crystal  space group  functional  volume [Å³/atom]  lab value
CsSrRu4As4  P4/nmm  DFT (r2SCAN)  22.2  -
Ta4Ni2Pt3  I4/mmm  DFT (r2SCAN)  15.5  -
Ca2PbSnSi2O10  P-1  DFT (r2SCAN)  12.6  -
Cd2InAsTe2  Pmn21  r²SCAN+rVV10  32.3  -
Ti7B4C5  R-3m  DFT (r2SCAN)  9.5  -
LiSn4Se8  R3m  DFT (r2SCAN)  26.3  -
BeAlGeN3  P-42_1m  HSEsol  9.5  -
Hf2Si3  P-4m2  DFT (r2SCAN)  17.6  -
Fe8Co16BeSn7  Fm-3m  DFT (r2SCAN)  12.8  -
Ag2CdSnSe2S2  C2  r²SCAN+rVV10  25.8  -
MnFe4Hg  Cmcm  DFT (r2SCAN)  14.1  -
ScRhO3  Ibca  DFT (r2SCAN)  11.4  -
Heusler Co2MnSi  -  DFT (r2SCAN)  10.9  volume = 11.09 Å³/atom (diffraction)
BaMg3Ga2Ge2O10Cl2  P21/m  hybrid DFT (HSE06)  13.8  -
Rh3SnBi2  P6/mmm  r²SCAN+rVV10  20.6  -
ZrCuSiAs-type LaZnAsO  -  DFT (r2SCAN)  19.0  -
Ca15OsO16  P4/mmm  DFT (r2SCAN)  13.4  -
anatase (TiO2)  -  r²SCAN+rVV10  11.3  volume = 11.17 Å³/atom (diffraction)
NaSnP  P6_3mc  r²SCAN+rVV10  25.1  -
NiPt3Si4  P2_1/m  DFT-PBEsol  14.2  -
SrLaIn2As3  P6_3mc  r²SCAN+rVV10  28.7  -
Ba4Fe4MoO4(SO4)7  P1  r²SCAN+U  14.0  -
BaSr2La3Te6  P-4m2  DFT-PBEsol  34.8  -
η-Nb3Ni2Si  -  DFT (r2SCAN)  14.4  -
Ca7Ti6Al5  P-4m2  DFT (r2SCAN)  27.1  -
AuIn2  Fm-3m  MS2  23.3  volume = 22.91 Å³/atom (diffraction)
NaBa5GeBiO2  Pnnm  hybrid DFT (HSE06)  30.4  -
KNa4Pt7Cu3  C2/m  DFT (r2SCAN)  17.3  -
AcNbO4  Pnma  r²SCAN+rVV10  14.3  -
CaTe  P6_3/mmc  DFT (r2SCAN)  32.8  CaTe (Fm-3m): volume = 31.93 Å³/atom (diffraction)
Ni6V2O9  P-31m  PBE0  9.6  -
RuAsP  P2_12_12_1  DFT (r2SCAN)  15.7  -